tetragonal BeAgAuGeS₄ (I4̄)
functional: HSE06
remark: without LO-TO splitting
highest optical phonon frequency at Γ: 555 cm^-1

Ni3PdCd8 (Pm-3m)
functional: PBEsol
remark: without LO-TO splitting
highest optical phonon frequency at Γ: 195 cm^-1

tetragonal FePt₂Ni (P4/mmm), -2.25% strain along [001], no Poisson relaxation
functional: PBEsol
remark: without LO-TO splitting
highest optical phonon frequency at Γ: 252 cm^-1

tetragonal YNiCdSi₂ (I4̄m2)
functional: HSE06
remark: without LO-TO splitting
highest optical phonon frequency at Γ: 472 cm^-1

orthorhombic bismuth niobate (Cmc2₁), ε_biax = +1% in the (001) plane
functional: PBEsol
remark: without LO-TO splitting
highest optical phonon frequency at Γ: 858 cm^-1
experimental value: unstrained BiNbO4 (Pnna): highest zone-centre phonon 894 cm⁻¹ (powder, Raman scattering at room temperature)

InGa4AlSb6 (P3m1), -1.5% uniaxial strain along [11-20]
functional: r2SCAN
remark: without LO-TO splitting
highest optical phonon frequency at Γ: 325 cm^-1

Sc2Zr3N4 (P-3m1)
functional: PET-OMAD-S (machine-learned potential)
remark: without LO-TO splitting
highest optical phonon frequency at Γ: 562 cm^-1

rhombohedral YCrF₆ (R3̄), ε_biax = -4.5% in the (0001) plane
functional: r2SCAN
remark: without LO-TO splitting
highest optical phonon frequency at Γ: 627 cm^-1

cubic titanium phosphide (Fm3̄m)
functional: optB88-vdW
remark: without LO-TO splitting
highest optical phonon frequency at Γ: 338 cm^-1

YInGe2O7 (C2), -1% biaxial strain in the (001) plane
functional: r2SCAN
remark: without LO-TO splitting
highest optical phonon frequency at Γ: 930 cm^-1

TiMoSi2C4 (P3m1), at 16 GPa
functional: HSE06
remark: without LO-TO splitting
highest optical phonon frequency at Γ: 870 cm^-1

wurtzite BeS (P63mc), +1.5% biaxial strain in the (11-20) plane, other dimensions held
functional: PBEsol
remark: without LO-TO splitting
highest optical phonon frequency at Γ: 588 cm^-1

Cs5AgCl4 (I4/mmm), -1.6% uniaxial strain along [001]
functional: PET-MAD-S 1.6 (machine-learned potential)
remark: without LO-TO splitting
highest optical phonon frequency at Γ: 150 cm^-1

ε-InSe (P-6m2), +1.6% uniaxial strain along [0001]
functional: rVV10
remark: doubtful: differences from other cells or methods may come from unequal k-meshes, smearings or other settings; without LO-TO splitting
highest optical phonon frequency at Γ: 211 cm^-1
experimental value: unstrained InSe (P-6m2): highest zone-centre phonon 226 cm⁻¹ (Raman scattering)

orthorhombic Ru₃PtAl₄ (Pmmm)
functional: r2SCAN
remark: without LO-TO splitting
highest optical phonon frequency at Γ: 355 cm^-1

BaAg2SnS2Se2 (C2), -1% biaxial strain in the (001) plane
functional: PBEsol
remark: without LO-TO splitting
highest optical phonon frequency at Γ: 333 cm^-1